DFT results

Within GAM, a (100)-oriented surface of Ge1 O6 Sc1 Ta1 (space group No. 102) (7.0 Å slab) is found to have a theoretical band gap of 2.86 eV.
A (100)-oriented surface of terbium nickel phosphide (TbNi2P2) (space group No. 139) (3.8 Å slab) was studied in GGA-PBEsol, where its theoretical band gap equals 0.00 eV.
NaLi3Ca4Tl4Sn4 (space group P-43m) was studied in sX-LDA (remark: doubtful: the gap is so narrow that the bands may be crossed or inverted), where its theoretical band gap equals 0.14 eV.
Within WC, W3SiO8 (space group C222) is found to have a theoretical band gap of 0.00 eV.
Within HSE, intermetallic Zr2TiAu (space group No. 123) is found to have a theoretical band gap of 0.00 eV.
A (100)-oriented surface of intermetallic Ta3Mo5 (space group No. 107) (9.0 Å slab) was studied in r2SCAN+SOC, where its theoretical band gap equals 0.00 eV.
Within r2SCAN+rVV10, a sheet of TiMoSe4 (space group C2/m) (2 layers) is found to have a theoretical band gap of 0.00 eV.
A (010)-oriented surface of magnesium telluride (MgTe) (space group No. 59) (14.0 Å slab) was studied in GGA-PBEsol, where its theoretical band gap equals 2.37 eV. Experiment gives bulk MgTe (zincblende, F-43m) a band gap of 3.4 eV (direct, low temperature).
Ca1 S2 Se2 Sr1 (space group No. 30) was studied in revPBE0, where its theoretical band gap equals 2.56 eV.
cobalt vanadium sulfide (CoVS3) (space group No. 11) was studied in HSE, where its theoretical band gap equals 0.00 eV.
Within GGA-PBEsol, delafossite CuScO2 (space group No. 166) is found to have a theoretical band gap of 2.19 eV. In the lab, it shows an optical gap of 3.88 eV (3-layer polytype, powder, UV-vis absorption spectra).
Within HSE, yttrium nickel indium germanide (Y2Ni3InGe4) (space group No. 115) is found to have a theoretical band gap of 0.00 eV.
Ag1 As1 Li2 Te4 (space group No. 121) was studied in GGA-PBEsol (remark: doubtful: the gap is so narrow that the bands may be crossed or inverted), where its theoretical band gap equals 0.07 eV.
angelellite (Fe4As2O11) was studied in HSE (remark: not the ground state), where its theoretical band gap equals 2.38 eV.
A (100)-oriented surface of hafnium chromium nitride (HfCrN) (space group No. 129) (7.7 Å slab) was studied in PBEsol+DMFT, where its theoretical band gap equals 0.00 eV.
Within RS-DDH, Cs2 K1 Li3 O12 Se3 (space group No. 44) is found to have a theoretical band gap of 8.56 eV.